Simulation summary

monoclinic InAg2Cu3 (#5) was studied in PBEsol, where its cell volume per atom equals 14.7 A^3/atom.

hexagonal indium zinc sulfide (#164) was studied in B1WC, where its calculated min. direct gap equals 1.300 eV. In experiments on ZnIn2S4 (hexagonal, P63mc), the band gap is 2.4 eV (powder, UV-vis diffuse reflectance).

cubic PdScLiGe (#215) was studied in PBEsol, where its formation energy per atom equals -0.55 eV per atom.

triclinic C4H10N4Se2 (#2) (at p = 4 GPa) was studied in RS-DDH, where its calculated band gap equals 4.65 eV.

Within r²SCAN, trigonal HgZn7Se7Te (#156) is found to have a cell volume per atom of 24.3 A^3/atom.

cubic Co4LuNaO8 (#216) was studied in PBEsol (remark: doubtful), where its orientationally averaged effective hole mass (harmonic average) equals 5.235 m_0.

tetragonal PdIr3Sm2Si4 (#115) was studied in SevenNet-0 (machine-learned potential), where its B_0 equals 159 GPa.

Within r²SCAN, trigonal Sn2Co4Fe3 (#164) is found to have a density of states within about 0.2 eV of the Fermi energy of 0.445 states/eV per atom, a spin polarisation of the electronic states near the Fermi level of -34.03 % and a max. atomic spin moment m_s of 3.072 Bohr magnetons.